Q: What does rVV10 give for W3TaSe4Te4 in Pmm2?
A: The bulk modulus B is 44 GPa.

Q: What does DFT-HSE06 give for AuSb2 (gold diantimonide) in Pnnm, #58?
A: The lowest optical phonon frequency at Γ (imaginary shown as negative) is 45.01 cm⁻¹.

Task: estimate the RS-DDH result for RuAsTe in P21/c, #14 (under +5.4% shear between [100] and [010]).
Answer: theoretical band-gap energy 1.2 eV

Q: What does BEEF-vdW give for Zn2AlMo3V6 in Immm, #71?
A: The density of states within about 0.4 eV of the Fermi energy is 1.074 states/eV per atom and the V2MoAl–V2MoZn mixing energy (Fm-3m endmembers as reference) is -0.936 meV atom⁻¹.

Task: estimate the DFT-PBEsol result for Cu4HgHf in F-43m, #216 (remark: without LO-TO splitting).
Answer: highest-frequency Γ mode without LO–TO splitting 330 cm⁻¹

Task: estimate the DFT-PBEsol result for Nb3HfCN2 in Imm2, #44.
Answer: Debye temperature from elastic constants 570.6 K

Task: estimate the mBEEF result for Pt4Mn in I4/m, #87.
Answer: density of states within about 0.4 eV of the Fermi energy 0.988 states/eV per atom, spin polarisation of the electronic states near the Fermi level 4.71 % and maximum site-projected spin moment 4.153 μB

When GaPt3 (Pm-3m) is measured, the formation enthalpy is -165 kJ/mol (powder, direct synthesis calorimetry at 1373 K).
Task: estimate the BEEF-vdW result for L12 GaPt3 in Pm-3m, #221.
Answer: E_form -0.4 eV/atom

Q: What does HSE03 give for CoPdSn4 in P4/mmm?
A: The theoretical band-gap energy is 0.0 eV.

Task: estimate the DFT-HSE06 result for Zr2InN in P63/mmc (remark: doubtful: it includes the strain energy of another functional's geometry).
Answer: E_form -1.2 eV/atom

Task: estimate the rVV10 result for Al2Co3Hf in P4/mmm, #123.
Answer: theoretical band-gap energy 0.0 eV

Q: What does DFT-r2SCAN give for SnNb5 in P2/m, #10?
A: The density of states within about 0.4 eV of the Fermi energy is 0.798 states/eV per atom.

Q: What does DFT-r2SCAN give for In2NaKI3Br in Pm, #6?
A: The reciprocal of the direction-averaged inverse hole effective mass is 0.870 mₑ, the highest phonon frequency at q = 0 for the cell used in the calculation is 137.3 cm⁻¹ and the KNaIn2I4–KNaIn2Br4 mixing energy (P2/m endmembers as reference) is 6.814 meV atom⁻¹.

Task: estimate the DFT-HSE06 result for AlIn3PAs3 in R3m, #160 (-1.5% uniaxial strain parallel to [1-100]).
Answer: a-axis length 4.164 Å, lattice parameter c 41.37 Å, ρ 4.980 g/cm3, mean nearest-neighbour (NN) spacing 2.533 Å, shortest bond length from In to its first coordination sphere 2.550 Å and maximum first-shell bond length around indium 2.649 Å

Task: estimate the DFT-PBEsol result for TaLi7O6 in R3, #146 (biaxially strained by -2.25% in the (11-20) plane).
Answer: lowest optical phonon frequency at Γ (imaginary shown as negative) 175.3 cm⁻¹, one-third of the trace of the high-frequency dielectric tensor 3.490 and mean long-wavelength refractive index 1.868

Task: estimate the r²SCAN+SOC result for GaGeSb in P-3m1, #164.
Answer: volume per atom 27 Å³/atom